Simulation summary

HSE06 predicts that the (110) surface of AgGaTe2 [I-42d] (8.9 Å film) has a computed direct band gap of 2.115 eV. In experiments on bulk AgGaTe2 (I-42d), the band gap is 1.32 eV. r²SCAN predicts that orthorhombic CdSb₂ [Pna2₁, No. 33] has a computed direct band gap of 0.888 eV. HSE06 predicts that a two-dimensional (2D) nanosheet of 1T-HfS₂ [P-3m1, No. 164] (number of layers: 2) has a computed direct band gap of 2.922 eV. HSE06 predicts that the (0001) surface of 4H-Ge [P63/mmc] (20.0 Å film, hydrogen-capped) has a computed direct band gap of 0.629 eV. HSEsol predicts that trigonal CdHgSeTe [P3m1, No. 156] has a computed direct band gap of 0.231 eV. PBE+D3(BJ) predicts that a sheet of WMoS2Se2 [Cm] (1 layer) has a computed direct band gap of 1.655 eV. As measured, WMoS2Se2 (alloy, P63/mmc) has an optical gap of 1.74 eV (nanostructure, UV-Vis absorbance). PBE gives the (111) surface of cubic Cu₂O [Pn-3m, No. 224] (5.0 Å thin film) a computed direct band gap of 0.769 eV. Experiment gives bulk Cu2O (Pn-3m) a band gap of 2.1 eV (direct). PBE+U+D3(BJ) predicts that the (0001) surface of rhombohedral Cu₃InO₂ [R-3m, No. 166] (13.1 Å thin film) has a computed direct band gap of 0.774 eV. PBE gives the (11-20) surface of rhombohedral C₂HfSi [R3m, No. 160] (11.5 Å thin film) a computed direct band gap of 0.719 eV. HSE06@PBE predicts that the (100) surface of tetragonal Cd₂SSe₂Zn [I-4m2, No. 119] (10.5 Å thin film) has a computed direct band gap of 2.246 eV. TPSS gives the (0001) surface of hexagonal SiSn [P6₃/mmc, No. 194] (hydrogen-terminated film, 13.8 Å thick) a computed direct band gap of 0.550 eV. HSE06 predicts that HPbOBr [Pnma] has a computed direct band gap of 4.178 eV. PBE predicts that the (111) surface of cubic Cs₂I₆Sn [Fm-3m, No. 225] (6.7 Å thin film) has a computed direct band gap of 0.530 eV. r2SCAN+D3(BJ) gives a two-dimensional (2D) nanosheet of rhombohedral BiSbSeTe₂ [R3m, No. 160] (number of layers: 3) a computed direct band gap of 0.415 eV. PBEsol gives the (11-20) surface of Hg2SeTe [R3m] (4.5 Å film) a computed direct band gap of 1.199 eV. PBE gives tetragonal Br₃CsPb [I4/mcm, No. 140] a computed direct band gap of 1.948 eV. HSE06@PBE gives a two-dimensional (2D) nanosheet of rhombohedral GaTe [R3m, No. 160] (thickness 1 layer) a computed direct band gap of 2.638 eV. Experimentally, GaTe (P63/mmc) has a smallest direct gap of 1.45 eV (film, optical transmission). PBE+D3(BJ) predicts that a two-dimensional (2D) nanosheet of rhombohedral BiS₃Sb [R3m, No. 160] (thickness 1 layer) has a computed direct band gap of 1.250 eV. PBE+D3(BJ) gives the (001) surface of orthorhombic GeO₈Si₃ [Immm, No. 71] (9.1 Å thin film) a computed direct band gap of 2.198 eV. r2SCAN+rVV10 predicts that a two-dimensional (2D) nanosheet of rhombohedral BrClHf₂N₂ [R3m, No. 160] (number of layers: 3) has a computed direct band gap of 2.366 eV. PBE0@PBE gives the (11-20) surface of WZ AlAs (12.0 Å thin film) a computed direct band gap of 2.918 eV. Experimentally, bulk AlAs (zincblende, F-43m) has a smallest direct gap of 2.95 eV (300 K). HSE06@PBE gives a two-dimensional (2D) nanosheet of monoclinic Ga₄S₂SeTe [Cm, No. 8] (thickness 1 layer) a computed direct band gap of 2.177 eV. PBE gives the (110) surface of TeZn (12.7 Å thin film) a computed direct band gap of 2.181 eV. Experiment gives bulk TeZn (cubic, F-43m) a band gap of 2.2 eV (298 K). HSE06 predicts that the (11-20) surface of trigonal AlAs₃In₂ [P3m1, No. 156] (8.5 Å thin film) has a computed direct band gap of 1.721 eV. HSEsol predicts that rhombohedral Br₆PbSn [R3, No. 146] has a computed direct band gap of 2.496 eV. r²SCAN predicts that the (11-20) surface of AlBAsSb [R3m] (3.9 Å film) has a computed direct band gap of 1.416 eV. PBEsol+D3(BJ) gives trigonal Hg₂MgS₃ [P3m1, No. 156] a computed direct band gap of 0.179 eV. LDA predicts that the (010) surface of orthorhombic GeSi [Pmm2, No. 25] (hydrogen-terminated film, 13.9 Å thick) has a computed direct band gap of 0.920 eV. PBEsol+D3(BJ) predicts that the (001) surface of monoclinic GeO₄Si [P2₁/c, No. 14] (9.3 Å thin film) has a computed direct band gap of 2.618 eV. PBE+D3(BJ) gives a two-dimensional (2D) nanosheet of monoclinic PtSe₂Te₂Zr [Pm, No. 6] (thickness 1 layer) a computed direct band gap of 0.559 eV. HSE06 predicts that GaAlN2 [R3m] has a computed direct band gap of 4.009 eV. HSE06@PBE predicts that monoclinic GaO₃Y [C2/m, No. 12] has a computed direct band gap of 4.725 eV.